Calculated properties

PBE gives HfOsIrSn in F-43m a volume of 17 Å³/atom.
r²SCAN gives K2Na3TlO4 in P21/m a volume of 17 Å³/atom.
r2SCAN+D4 predicts that arsenious oxide in Pc has a volume of 14 Å³/atom. As measured, As2O3 (P21/c) has a volume of 16.25 Å³/atom (100 K, diffraction).
r²SCAN predicts that Ba2CaMgSn2 in P-4m2 has a volume of 36 Å³/atom.
r²SCAN gives BaLuAcHfO6 in R3 a volume of 15 Å³/atom.
r2SCAN+U gives Li3Fe2O5 in C2/m a volume of 9 Å³/atom.
PBE predicts that Mg2As2O5 in C2/c has a volume of 17 Å³/atom.
r²SCAN gives ZrNi4Sb in F-43m a volume of 14 Å³/atom.
HSE06 gives CaPdF4 in I4/mcm a volume of 14 Å³/atom.
PBE predicts that CoRh2Te4 in Fd-3m has a volume of 23 Å³/atom.
PBE predicts that elemental iodine in P3121 has a volume of 48 Å³/atom. Experimentally, I (Cmce) has a volume of 41.15 Å³/atom (100 K, diffraction).
r²SCAN predicts that LaHg3 in P63/mmc has a volume of 26 Å³/atom.
r2SCAN+U predicts that SrNi2F6 in I-42m has a volume of 13 Å³/atom.
r²SCAN predicts that Sr2AsF in P21/c has a volume of 26 Å³/atom.
r²SCAN gives Pd2Ga in I4/mmm a volume of 15 Å³/atom. In experiments on Pd2Ga (Pnma), the volume is 14.43 Å³/atom (295 K, diffraction).
r²SCAN gives ScRuPdAl in F-43m a volume of 15 Å³/atom.
r2SCAN+rVV10 gives LiCrVTe3 in P-31m a volume of 23 Å³/atom.
r²SCAN gives Ca3Co7Ni2B6 in Cmmm a volume of 11 Å³/atom.
PBE predicts that Cs3TlSn4 in Cmcm has a volume of 51 Å³/atom.
r²SCAN predicts that ScW2Rh in P4mm has a volume of 16 Å³/atom.
r2SCAN+rVV10 gives monoclinic sodium manganese(III) oxide a volume of 11 Å³/atom. In the lab, NaMnO2 (C2/m) shows a volume of 10.70 Å³/atom (diffraction).
r²SCAN gives Ti4Fe4H in I4/mmm a volume of 12 Å³/atom.
r2SCAN+U gives Na5Fe4O9 in C2/m a volume of 11 Å³/atom.
PBE predicts that CsFeS2 in Immm has a volume of 30 Å³/atom. Experimentally, it has a volume of 28.79 Å³/atom (diffraction).
r2SCAN+rVV10 gives Li2MgSiSe4 in I-42m a volume of 23 Å³/atom.
r2SCAN+rVV10 predicts that CsLuZnO3 in Cmcm has a volume of 15 Å³/atom.
PBE gives Rb3MnO4 in P21/m a volume of 21 Å³/atom.
r2SCAN+U predicts that FeVOF6 in Ima2 has a volume of 14 Å³/atom.
r²SCAN gives BaCd2 in P63/mmc a volume of 30 Å³/atom.
r²SCAN predicts that Cs2MnS2 in Ibam has a volume of 33 Å³/atom. Experiment gives it a volume of 33.54 Å³/atom (diffraction).
r2SCAN+U gives KCo2O4 in P21/m a volume of 12 Å³/atom.
r2SCANh gives V2O3F in Amm2 a volume of 10 Å³/atom.